Computed values

Crystal & Space group & Functional & Result & observed \\
\hline
Ga$_{7}$Cs & R$\bar{3}$m & r2SCAN & electrical resistivity due to phonon scattering at 300 K along the least resistive direction 70.13 μΩ-cm & - \\
(113)-oriented AlHf$_{2}$Ge$_{3}$ surface & Amm2 & r2SCAN & surface energy γ 1.48 J m-2 & - \\
CsCl-type MgLa & - & r2SCAN & cell volume per atom 31.4 Å3/atom & volume = 31.29 Å³/atom (diffraction) \\
PdNi$_{2}$Zr$_{2}$ & P4/mbm & r2SCAN & ρ 8.49 g/cm3; decomposition energy ΔE$_{d}$ (compound minus competing phases) -4 meV/atom; cohesive energy 5.52 eV atom⁻¹; density of states at the Fermi energy 0.63 per eV per atom & - \\
pyrochlore Ta$_{2}$Ca$_{2}$O$_{7}$ & - & r2SCAN & incompressibility 164 GPa & - \\
TiMo4 & R-3m & r2SCAN & phonon-limited resistivity at 300 K along the most conductive direction (r2SCAN, with any spin-orbit correction) 6.72 μΩ-cm & - \\
SnGaTi$_{4}$ & P$\bar{6}$m2 & PBEsol & cell volume per atom 16.7 Å3/atom & - \\
Ga$_{8}$SiO$_{14}$ & Pmc2$_{1}$ & r2SCAN with independent particles and HSE06's gap, at 589 nm & Δn at 589 nm (for hν < direct E$_{g}$) 0.025; refractive index n at 589 nm (below the direct band gap) 1.75 & - \\